First-principles data

formula & symmetry & case & functional & result & experiment \\
\hline
monoclinic Sn6H18F2N2Pd & C2/m & - & HSE06 & calculated lowest direct bandgap 3.681 eV & - \\
rhombohedral GeBr3 & R-3 & - & PBEsol+D3 & calculated lowest direct bandgap 2.386 eV & - \\
F & Cmce & at 8 GPa & B3LYP & calculated lowest direct bandgap 6.210 eV & - \\
rhombohedral CaUO4 & - & - & WC & calculated lowest direct bandgap 2.480 eV & - \\
rhombohedral PbCdSTe & R3m & - & M06-2X & calculated lowest direct bandgap 3.502 eV & - \\
tetragonal Sr2HfO4 & I4/mmm & at p = 15 GPa & HSE06 & calculated lowest direct bandgap 5.450 eV; arithmetic mean of the Voigt and Reuss shear moduli 92.92 GPa; E_VRH 241.2 GPa; c11 407.0 GPa; c12 81.56 GPa; c13 113.0 GPa & - \\
wurtzite CdSe & P63mc & +6.75% shear strain between [11-20] and [0001] & PBE0-1/3 & calculated lowest direct bandgap 2.596 eV & unstrained CdSe (P63mc): band gap 1.7 eV (bulk) \\
orthorhombic tridymite (SiO2) & C2221 & - & HSE06 & calculated lowest direct bandgap 7.421 eV & SiO2 (P42/mnm): optical gap 8.75 eV (single crystal, 290 K, optical absorption threshold) \\
trigonal CdMgSe2 & P3m1 & +2.4% [11-20]/[1-100] shear strain & LAK & calculated lowest direct bandgap 2.093 eV & - \\
B-Ta2O5 & - & biaxial ε_∥ = +0.5%, (001) plane & evGW0@r2SCAN & calculated lowest direct bandgap 5.122 eV & unstrained Ta2O5 (Amm2): band gap 4.0 eV (powder, diffuse reflectance) \\
monoclinic SnIBr2 & C2/m & - & rev-vdW-DF2 & calculated lowest direct bandgap 1.689 eV & - \\
tetragonal LiTaO3 & P4/mbm & - & GLLB-SC & calculated lowest direct bandgap 5.035 eV & LiTaO3 (R3c): smallest direct gap 4.9 eV (298 K) \\
α-Si3N4 & P31c & +3.6% shear strain between [0001] and [11-20] & HSE06 & calculated lowest direct bandgap 6.145 eV; energy difference ΔE with respect to the unstrained lattice 5.787 meV/atom; τ_shear 4.956 GPa & unstrained Si3N4 (P31c): optical gap 5.6 eV (powder, diffuse reflectance edge) \\
trigonal TiMo2S8 & P-3m1 & - & HSE06+D3(BJ) & calculated lowest direct bandgap 0.696 eV & - \\
monoclinic HgMg4SeTe4 & Cm & at p = 4.5 GPa & HSE06 & calculated lowest direct bandgap 2.417 eV & - \\
wurtzite CdS & P63mc & - & HSE06@PBE & calculated lowest direct bandgap 2.126 eV & band gap 2.45 eV (298 K) \\